Computed values

MgCdHg4O6 in P3m1
functional: PBE
theoretical band gap Eg: 0.0 eV

ordered W0.5Mo0.5S2, 2D sheet, +0.75% equibiaxial in-plane strain
functional: PET-OMat-S (machine-learned potential)
remark: without LO-TO splitting
highest phonon wavenumber at q = 0 (without LO–TO splitting): 443 cm-1

Si2CGe in P-4m2, -3% uniaxial strain along [100], other dimensions held
functional: GFN1-xTB (tight binding)
theoretical band gap Eg: 0.0 eV

B2 potassium iodide, (110) plane strained biaxially by +1.6%
functional: PBEsol
ρ: 3.573 g/cm3
⟨dNN⟩: 3.652 angstrom
d_min(I–first shell): 3.652 angstrom
longest I–neighbour distance in the first coordination sphere: 3.723 angstrom
strain perpendicular to the (110) plane: -1.347 %
measured: unstrained KI (cubic, Fm-3m): density = 3.12 g/cm³ (298 K)

fluorite-type platinum dialuminide in No. 225
functional: PBE
atomic volume: 18 A^3/atom
measured: volume = 17.20 Å³/atom (diffraction)

anatase-type stannic oxide
functional: HSE06@PBE
theoretical lowest direct bandgap: 3.698 eV
measured: SnO2 (rutile, P42/mnm): band gap = 3.5 eV

rhombohedral GaScO3 in No. 161
functional: PBEsol
atomic volume: 11 A^3/atom

rhombohedral Ba2LaTaO6 in No. 148, (0001) plane strained biaxially by +2%
functional: PBEsol
theoretical band gap Eg: 3.4 eV

tetragonal BaCaNb2O6 in No. 123, (001) plane strained biaxially by -4.5%
functional: PET-OMat-S (machine-learned potential)
atomic volume: 13 A^3/atom

tetragonal K2Si2O5 (potassium disilicate) in No. 88
functional: PBE
remark: doubtful
mh* (harmonic average over directions): 5.686 mₑ

monoclinic HfTaNb2N4 in No. 12
functional: r2SCAN
electronic density of states near the Fermi level (within about 0.2 eV): 0.308 states/eV per atom

trigonal CuSb2GaTe5 in No. 156, (0001) plane strained biaxially by +3.6%
functional: PBE+D3(BJ)
strain perpendicular to the (0001) plane: -4.072 %

monoclinic CdGaS2Cl in No. 10
functional: LDA
theoretical band gap Eg: 0.5 eV

wurtzite gallium(III) phosphide in No. 186, (10-10) plane strained biaxially by -2%
functional: HSE06@PBE
theoretical band gap Eg: 1.8 eV
measured: GaP (P63mc): band gap = 2.19 eV (nanostructure, film, 10 K, photoluminescence excitation)

Zr3GeO8 in Pmmm
functional: PBE
transverse acoustic velocity vT in polycrystalline form: 4.146 km s⁻¹
Debye temperature (elastic): 596.0 K

orthorhombic Ta2O5 (tantalum(V) oxide) in No. 25, (001) plane strained biaxially by -1%
functional: PBE
CBM effective mass: 0.58 mₑ

hexagonal HfN (hafnium mononitride) in No. 194
functional: LDA
remark: doubtful: it includes the strain energy of another functional's geometry
E_f: -2.2 eV/atom
measured: HfN (NaCl type, Fm-3m): formation enthalpy = -369.4 kJ/mol

cubic TaGe in No. 216
functional: r2SCAN
electronic density of states near the Fermi level (within about 0.2 eV): 0.687 states/eV per atom
average Fermi velocity: 4.356 10⁵ m/s

tetragonal Sb2Ba2CuO6 in No. 139
functional: PBE
ρ: 6.122 g/cm3
⟨dNN⟩: 2.196 angstrom
unit-cell parameter a: 3.724 angstrom
unit-cell parameter c: 26.51 angstrom
average distance from the Sb site to its 2 nearest neighbors: 2.289 angstrom

trigonal AgInBr4 in No. 156
functional: HSEsol
theoretical band gap Eg: 0.0 eV

Co7Ge2Si2 in P3m1
functional: vdW-DF2
net spin moment: 0.2 Bohr magnetons per atom

monoclinic TaW2MoP4 in No. 8
functional: PET-OMAD-S (machine-learned potential)
Voigt–Reuss–Hill shear modulus: 116.8 GPa
polycrystalline Young's modulus (Hill): 298.6 GPa

tetragonal Zr3Mn in No. 123
functional: PBE
ρ: 6.964 g/cm3
⟨dNN⟩: 2.864 angstrom
unit-cell parameter a: 3.237 angstrom
unit-cell parameter c: 7.477 angstrom
mean first-shell distance ⟨R⟩ for the Zr site: 3.157 angstrom

trigonal Ge5Si in No. 156, (0001) plane strained biaxially by +2%
functional: PBEsol
unit-cell parameter a: 4.071 angstrom
unit-cell parameter c: 9.677 angstrom
ρ: 4.679 g/cm3
⟨dNN⟩: 2.447 angstrom
d_min(Si–first shell): 2.410 angstrom
longest Si–neighbour distance in the first coordination sphere: 2.464 angstrom